Computed values

With DFT (r2SCAN), we obtain for TiFe2In (P4/mmm) (spins up-up-down-down) (remark: doubtful) a volume of 15.3 Å3/atom.
In experiments on C18H15NO2 (P21) at ambient pressure, the volume is 9.53 Å³/atom (193 K, diffraction). Calculations on C₁₈H₁₅NO₂ (P2₁) (at 1.5 GPa) with rVV10 yield a volume of 8.5 Å3/atom.
Calculations on Bi₂KO₆Sc (R3) with SevenNet-0 (machine-learned potential) yield a volume of 15.5 Å3/atom.
Calculations on NbMo2Se2Te4 (P3m1) with rev-vdW-DF2 yield a volume of 25.7 Å3/atom.
In the lab, Cr2N (P-31m) shows a volume of 9.97 Å³/atom (diffraction). With MS-B86bl, we obtain for Cr₂N (I4₁/amd) a volume of 9.3 Å3/atom.
Calculations on Co₄GaU (F-43m) with DFT (PBEsol) yield a volume of 12.7 Å3/atom.
With DFT (r2SCAN), we obtain for ordered W₀.₅Mo₀.₅O₃ (R3m) (-0.5% biaxial strain in the (0001) plane) a volume of 14.1 Å3/atom.
Calculations on ilmenite-type O₃SnZn with DFT (PBEsol) yield a volume of 11.5 Å3/atom.
With DFT (r2SCAN), we obtain for Ge2Sn3C3 (Pm) (+0.75% uniaxial strain along [100]) a volume of 18.0 Å3/atom.
With PET-OMat-S (machine-learned potential), we obtain for BCaNPd (P4/nmm) a volume of 13.7 Å3/atom.
With GFN1-xTB (tight binding), we obtain for AgCu₈ (P-31m) a volume of 14.5 Å3/atom.
Calculations on Hf₂Mg₂Sc (I4/mmm) with DFT-LDA yield a volume of 20.7 Å3/atom.